Calculated properties

Calculations on pyrochlore La2Hf2O7 in Fd-3m with r2SCAN+D3(BJ) yield a volume per atom of 14.1 Å³ per atom.

Calculations on double perovskite LiBa2ReO6 in Fm-3m with r²SCAN yield a volume per atom of 13.4 Å³ per atom.

Calculations on ZrV4W in No. 216 (at 9 GPa) with r2SCAN+rVV10 yield a volume per atom of 14.4 Å³ per atom.

With HSE06, we obtain for HfPt2Ga in No. 194 (+0.75% biaxial strain in the (11-20) plane) a volume per atom of 17.2 Å³ per atom.

With r²SCAN, we obtain for ZrTaAlC in No. 187 a volume per atom of 15.6 Å³ per atom.

Calculations on Al5Bi3Se3 in No. 25 with SevenNet-l3i5 (machine-learned potential) yield a volume per atom of 31.1 Å³ per atom.

With vdW-DF2, we obtain for ZrTaSnSe6 in No. 156 a volume per atom of 27.9 Å³ per atom.

With HSE06, we obtain for YGa2AlAs4 in No. 121 a volume per atom of 25.6 Å³ per atom.

Calculations on Li2CuVS3Se in No. 8 with MACE-MPA-0 (machine-learned potential) yield a volume per atom of 25.4 Å³ per atom.

Calculations on W3Nb in Pmm2 with PBEsol yield a volume per atom of 16.4 Å³ per atom.

Calculations on Ti6InBi in No. 200 with PET-OMAD-S (machine-learned potential) yield a volume per atom of 17.6 Å³ per atom.

Calculations on Cd4SSe3 in P3m1 with Stillinger-Weber (force field) yield a volume per atom of 26.9 Å³ per atom.

With PET-OMat-S (machine-learned potential), we obtain for HfTi2N2 in No. 71 (at 2.5 GPa) a volume per atom of 12.3 Å³ per atom.

With HSE06, we obtain for K2Li2ZrSe4 in No. 12 a volume per atom of 24.5 Å³ per atom.

With SevenNet-l3i5 (machine-learned potential), we obtain for CuAl3As2Te2 in No. 115 a volume per atom of 25.8 Å³ per atom.

With optPBE-vdW, we obtain for V2Rh2ZnIn in P4mm a volume per atom of 15.8 Å³ per atom.

With HISS, we obtain for SnO2 (tin dioxide) in No. 1 a volume per atom of 28.0 Å³ per atom. Experimentally, SnO2 (P42/mnm) has a volume of 11.92 Å³/atom (diffraction).

Calculations on Cd3HgZn2Se6 in No. 156 with PBEsol yield a volume per atom of 26.2 Å³ per atom.

With mBEEF, we obtain for RhPtAl2 in No. 47 a volume per atom of 13.5 Å³ per atom.

With PET-OMat-S (machine-learned potential), we obtain for BaFe2SbAs in I4mm a volume per atom of 22.2 Å³ per atom.

With r²SCAN, we obtain for MnIrCoGe in F-43m (at 6 GPa) a volume per atom of 12.7 Å³ per atom.

With SevenNet-l3i5 (machine-learned potential), we obtain for TaIrRhZn in No. 119 a volume per atom of 15.1 Å³ per atom.

With r²SCAN, we obtain for vacancy-ordered double perovskite Cs2HfBr6 in Fm-3m a volume per atom of 36.7 Å³ per atom.

Calculations on HfZrCrN3 in C2 with r²SCAN yield a volume per atom of 11.1 Å³ per atom.